InGaSSe in R3m; PBE+D3(BJ); calculated smallest direct gap 0.588 eV
cobalt blue (CoAl₂O₄), Co_Al (q = 0) defect, 28 atoms/cell; HSE06; calculated widest gap near the Fermi level 3.454 eV; calculated gap between filled and empty levels 3.454 eV; net spin moment of the cell 0.000 μB; largest spin moment on one atom 2.678 μB; vs experimental value: CoAl2O4 (Fd-3m): band gap 3.9 eV (powder, nanostructure, diffuse reflectance)
NiCuAl₂ in P2/m, Zn_Al defect (next to 6 Al, 2 Cu and 4 Ni), 1 in every 16 substituted; PBEsol; lattice constant a 4.279 Å; lattice constant b 2.717 Å; lattice constant c 4.655 Å; mean distance from the doped site to its 12 nearest neighbours 2.618 Å; change in volume per atom -0.367 %
ReSTe in F4̄3m, (001) surface plane, 5.0 Å thick; r2SCAN; work function 4.86 eV
ordered WS₁.₂₅Se₀.₂₅Te₀.₅ in Cm; PET-OMat-S+D3(BJ) (machine-learned potential); formation energy -0.64 eV/atom
gamma′-TaCo₃, (111) surface plane, 6.2 Å thick; PBEsol; surface energy 3.10 J/m2
TiNiGe2 in Pmn21; LDA (remark: doubtful: it includes the strain energy of another functional's geometry); formation energy -0.40 eV/atom
Ag₂O₃ in Fdd2; MACE-MPA-0+D3(BJ) (machine-learned potential); formation energy -0.09 eV/atom; vs experimental value: formation enthalpy 33.9 kJ/mol (298 K)
Pt2GeSi in Pmc21, (010) surface, 12.1 Å film; WC; density of states within about 0.2 eV of the Fermi level 0.448 states/eV per atom
GaVGe₂ in P3m1, (112̄0) surface plane, 4.1 Å thick; PBEsol; surface energy 0.67 J/m2
D022 NbAl₃ in I4/mmm, Pb_Al defect (site 2 of 2), 1 in every 27 substituted; PBE (remark: doubtful: the average over energy may be far from the value at the Fermi level itself, and can even change the other way); density of states within about 0.4 eV of the Fermi level 0.165 states/eV per atom
ScHf3 in P63/mmc, Ti substituting for Sc, 1 in 6; PBE; density of states within about 0.4 eV of the Fermi level 0.913 states/eV per atom
Mo₃Fe₂CoB₃ in Amm2; PBE (remark: doubtful: it includes the strain energy of another functional's geometry); energy of mixing from MoFeB and MoCoB in the P-62m structure -2.311 meV/atom
ordered Ge₀.₅Si₀.₅O₂ in P2₁2₁2, (010) surface plane, 4.7 Å thick; MS2; electron affinity 3.87 eV
MoSSe in P6₃mc; PBE+D3(BJ); volume 18.4 Å³/atom
Na₂H₈AsPO₁₀ in Pm; PBEsol; formation energy -1.51 eV/atom
Sb₂Se₂Te in R3m, atomically thin sheet, number of layers: 3; PBE+D3(BJ) (remark: doubtful); electron affinity 5.28 eV
Ni₃Al₄ in C2/m, (001) surface plane, 18.6 Å thick; LDA (remark: doubtful: it includes the strain energy of another functional's geometry); surface energy 2.42 J/m2
TeS₃ in Im3̄m, (111) surface plane, 4.8 Å thick; PBE; mean distance to the nearest neighbour 2.572 Å; distance between the film's outermost nuclei 3.400 Å; shortest distance between two atoms 2.494 Å
Y₃Sc₂InP₆ in P3m1; r²SCAN+D3(BJ)-ATM; density of states within about 0.4 eV of the Fermi level 0.115 states/eV per atom
BaAl4 in I4/mmm; PBE+D4; density of states within about 0.4 eV of the Fermi level 0.282 states/eV per atom
Pd2GeSi in Pmn21, (100) surface, 7.0 Å film; PBEsol; mean distance to the nearest neighbour 2.408 Å; distance between the film's outermost nuclei 5.261 Å; shortest distance between two atoms 2.344 Å
TiNiGeSi in Pmn21; LDA; density of states within about 0.2 eV of the Fermi level 0.339 states/eV per atom
zinc-blende InP, (110) surface plane, 10.4 Å thick; PW91 (remark: doubtful: it includes the strain energy of another functional's geometry); surface energy 0.60 J/m2; vs experimental value: surface energy 0.86 J/m² (single crystal, (110) face, indentation bend fracture)
NaCl-type CdS, V_S (q = 0) defect, 32 atoms/cell; PBEsol; mean outward shift of the defect site's first shell of neighbours 0.075 Å; largest shift of a host atom 0.075 Å
YAlO₃ in R3̄c, (112̄0) surface plane, 10.5 Å thick; LDA (remark: doubtful: it includes the strain energy of another functional's geometry); surface energy 1.75 J/m2
1T-VTe2 in P-3m1, sheet, 3 layers; r²SCAN+rVV10 (remark: doubtful); work function 4.77 eV; vs experimental value: VTe2 (P-3m1): work function 4.7 eV (film, 1 layer, (001) face, 300 K, synchrotron photoemission)
ordered Mg₀.₅Zn₀.₅O in R3̄m, (112̄0) surface plane, 7.5 Å thick; r²SCAN+D3(BJ)-ATM; surface energy 2.30 J/m2
CuAgCl₂ in P4̄m2; LDA (remark: doubtful: it includes the strain energy of another functional's geometry); energy of mixing from CuCl and AgCl in the F-43m structure 2.764 meV/atom
InGaS2 in R3m, sheet, 4 layers; PET-OMAD-S+D3(BJ) (machine-learned potential); cleavage energy 0.45 J/m2
Rb₂WCl₆ in Fm3̄m, V_Cl (q = 0) defect, 36 atoms/cell; PBE (remark: doubtful); density of states within about 0.4 eV of the Fermi level 0.860 states/eV per atom
HfNi₂Si₂ in I4/mmm, (100) surface plane, 7.5 Å thick; PBEsol; calculated band gap 0.00 eV